## HfTi2N4 [C2/m, #12]
r²SCAN results
average volume per atom: 11 Å³/atom

## Mo5N6 [P63/mcm]
r2SCAN+rVV10 results
average volume per atom: 10 Å³/atom

## PdGa2O5 [R-3m, #166]
r²SCAN results
average volume per atom: 11 Å³/atom

## Bi2WO6 [Fmm2]
r2SCAN+rVV10 results
average volume per atom: 14 Å³/atom
experimental value: Bi2WO6 (Pca21): volume 13.55 Å³/atom (diffraction)

## V2BeP [P21/m, #11]
r²SCAN results
average volume per atom: 11 Å³/atom

## Sc3ZrN [P63/mmc, #194]
r²SCAN results
average volume per atom: 19 Å³/atom

## TiTaFe6 [P-6m2, #187]
r²SCAN results
average volume per atom: 13 Å³/atom

## ScSiO3 [P-31m]
r²SCAN results
average volume per atom: 13 Å³/atom

## Pd2Te3 [P63/mmc, #194], non-spin-polarized
r2SCAN+rVV10 results
average volume per atom: 23 Å³/atom

## NaAl(CO3)(OH)2 [Imma]
r²SCAN results
average volume per atom: 10 Å³/atom
experimental value: volume 9.84 Å³/atom (diffraction)

## LaTiAs2 [P4/nmm]
r2SCAN+rVV10 results
average volume per atom: 24 Å³/atom

## Rb2Li5TlCo6W4O22 [P3]
r2SCAN+U results
average volume per atom: 15 Å³/atom

## Co4Si3 [R-3]
r²SCAN results
average volume per atom: 10 Å³/atom

## InAl2MoO6 [P-3m1, #164]
r²SCAN results
average volume per atom: 11 Å³/atom

## Ti2AuZnSb3 [Cm, #8]
r2SCAN+rVV10 results
average volume per atom: 20 Å³/atom

## CuMoO3 [P-6m2]
r²SCAN results
average volume per atom: 16 Å³/atom

## Sr2Mg3ZnP4 [P-3m1, #164]
LAK results
average volume per atom: 23 Å³/atom

## CuV4O11 [Cm, #8]
r2SCAN+U results
average volume per atom: 12 Å³/atom

## Mg17Ni8Al8SiO17 [P4/mmm, #123]
r²SCAN results
average volume per atom: 10 Å³/atom

## Ba2CeTi3H3O6 [P63/mmc, #194]
r²SCAN results
average volume per atom: 13 Å³/atom

## Ba2CaY2C3 [P-1, #2]
r²SCAN results
average volume per atom: 30 Å³/atom

## Ge5RuO12 [Cmmm, #65]
r²SCAN results
average volume per atom: 10 Å³/atom

## SiSe (silicon monoselenide) [P1, #1]
r2SCAN+rVV10 results
average volume per atom: 24 Å³/atom

## Ca2LaGaS5 [P21/m]
r²SCAN results
average volume per atom: 24 Å³/atom

## Cu2ZnSnO4 [P21]
r2SCAN+rVV10 results
average volume per atom: 12 Å³/atom

## InGe3N5 [Pc]
r²SCAN results
average volume per atom: 13 Å³/atom

## AgInZrTe4 [Cm, #8]
r2SCAN+rVV10 results
average volume per atom: 31 Å³/atom

## Pd3C2 [P-31m, #162]
r²SCAN results
average volume per atom: 13 Å³/atom

## Li10MnVO7 [P3m1, #156]
r2SCAN+U results
average volume per atom: 8 Å³/atom

## Be4SiN4 [Pmm2]
r²SCAN results
average volume per atom: 7 Å³/atom

## SrCdAlF7 [Pbca, #61]
r²SCAN results
average volume per atom: 12 Å³/atom

## SrCuS2O6 [P-1, #2]
HSE results
average volume per atom: 14 Å³/atom